## HfTa2Mo2C5 in C2/m
PBE results
lattice constant a: 10.55 Å
cell parameter along the b axis: 3.142 Å
c-axis lattice parameter: 7.738 Å

## vanadium(IV) sulfide in P-3m1
PBE+D3(BJ) results
lattice constant a: 3.140 Å
c-axis lattice parameter: 5.607 Å
density ρ: 3.991 g/cc
average nearest-neighbor distance: 2.332 Å
average interlayer distance d: 5.607 Å
lab value: a = 3.29, c = 5.66 Å (octahedral, metal-rich sample)

## TiMoS2Te2 in P3m1
PBE+D3(BJ) results
lattice constant a: 3.394 Å
c-axis lattice parameter: 12.76 Å

## Hf4ZrCN4 in R3m, As replacing N (site 4 of 4), 6.25% As doping
PBE results
lattice constant a: 3.269 Å
c-axis lattice parameter: 40.00 Å
doped-site bond distance d_avg, averaged over the 6 nearest neighbours: 2.497 Å
volume change per atom: 3.314 %

## Li6Cl5Br in P2/m, F replacing Cl (site 2 of 3), 1 of 10 replaced
PBEsol results
lattice constant a: 6.240 Å
cell parameter along the b axis: 3.588 Å
c-axis lattice parameter: 8.819 Å
doped-site bond distance d_avg, averaged over the 6 nearest neighbours: 2.424 Å
volume change per atom: -2.162 %

## MnIn2TiO6 in P-6m2, Pb substituting for In, 1 in 6
LDA results
lattice constant a: 3.345 Å
c-axis lattice parameter: 11.99 Å
doped-site bond distance d_avg, averaged over the 6 nearest neighbours: 2.490 Å
volume change per atom: 2.200 %

## Cu2AgTaSe4 in P-42m, Mo replacing Ta, 1 of 4 replaced
PBEsol results
lattice constant a: 5.639 Å
c-axis lattice parameter: 6.010 Å
doped-site bond distance d_avg, averaged over the 4 nearest neighbours: 2.423 Å
volume change per atom: -0.425 %

## VTaC2 in R-3m, W replacing Ta, 1 of 7 replaced
LDA results
lattice constant a: 3.025 Å
c-axis lattice parameter: 14.61 Å
doped-site bond distance d_avg, averaged over the 6 nearest neighbours: 2.155 Å
volume change per atom: -0.546 %

## Se5S in P1, Sb replacing Se (site 2 of 5), 4% Sb doping
rev-vdW-DF2 results
remark: doubtful
lattice constant a: 4.103 Å

## NbWS3Se in P3m1
PBE+D3(BJ) results
lattice constant a: 3.258 Å
c-axis lattice parameter: 12.13 Å

## Al2PSb in C2
PBE results
lattice constant a: 5.855 Å
cell parameter along the b axis: 5.849 Å
c-axis lattice parameter: 5.883 Å
density ρ: 3.407 g/cc
average nearest-neighbor distance: 2.494 Å
average distance from Sb to its 4 nearest neighbors: 2.639 Å

## MnAs2O6 in P-31m
PBE results
lattice constant a: 4.906 Å
c-axis lattice parameter: 4.742 Å
lab value: a = 4.796, c = 4.692 Å (neutron powder diffraction)

## InGaSe2 in P-3m1
r2SCAN+D3(BJ) results
lattice constant a: 3.879 Å
c-axis lattice parameter: 16.58 Å

## Ti4Si3Ge in Fmmm, As replacing Si (next to 2 Ge, 2 Si and 8 Ti), 8.33% As doping
r²SCAN results
lattice constant a: 7.264 Å
cell parameter along the b axis: 7.462 Å
c-axis lattice parameter: 8.898 Å
doped-site bond distance d_avg, averaged over the 12 nearest neighbours: 2.850 Å
volume change per atom: 1.881 %

## Zr2TiGeO8 in Pmmm, La replacing Zr (site 1 of 2), 16.7% La doping
PBE results
lattice constant a: 3.180 Å
cell parameter along the b axis: 6.663 Å
c-axis lattice parameter: 6.820 Å
doped-site bond distance d_avg, averaged over the 6 nearest neighbours: 2.324 Å
volume change per atom: 3.076 %

## IrCu3Al8 in C222
PBE results
lattice constant a: 4.923 Å
cell parameter along the b axis: 8.547 Å
c-axis lattice parameter: 8.688 Å